Simulation summary

PBEsol gives rock-salt SrS (Fm-3m) (+1% uniaxial strain along [001]) (remark: doubtful) an effective mass of electrons of 0.40 m₀.
PBE predicts that RuRh (R-3m) (-1.5% biaxial strain in the (11-20) plane) has an average electron speed at the Fermi level of 5.992 10⁵ m/s and an average in-plane stress (tensile positive) of -9.884 GPa.
PBEsol predicts that pyrite-type CoTe2 has an atomic volume of 20.1 Å³/atom. Experimentally, CoTe2 (Pnnm) has a volume of 21.60 Å³/atom (diffraction).
PBEsol gives In2BSbAs2 (Imm2, no. 44) (-2.25% isotropic strain within the (001) plane) a strain energy Es of 8.501 meV per atom and an average in-plane stress (tensile positive) of -2.523 GPa.
r²SCAN gives magnesium cadmium zinc oxide (Mg3CdZn2O6) (Pm, no. 6) (remark: doubtful) a harmonic mean of the directional hole effective masses of 0.887 m₀.
PET-OMat-S (machine-learned potential) predicts that Li2TaPO6 (R3) (remark: without LO-TO splitting) has a highest-frequency Γ mode without LO–TO splitting of 904 cm-1.
MACE-MPA-0 (machine-learned potential) gives LiMg2Ag (Fm-3m) a compression modulus of 41 GPa.
PBEsol predicts that LaB12Pb (P4/mmm, no. 123) (-1% isotropic strain within the (001) plane) has a unit-cell parameter a of 4.119 angstrom, a unit cell dimension c of 8.355 angstrom, a density of 5.575 g cm⁻³, a mean NN distance of 1.856 angstrom, a minimum distance from La to its nearest neighbors of 3.028 angstrom and a longest center-to-vertex distance in the La coordination polyhedron of 3.033 angstrom.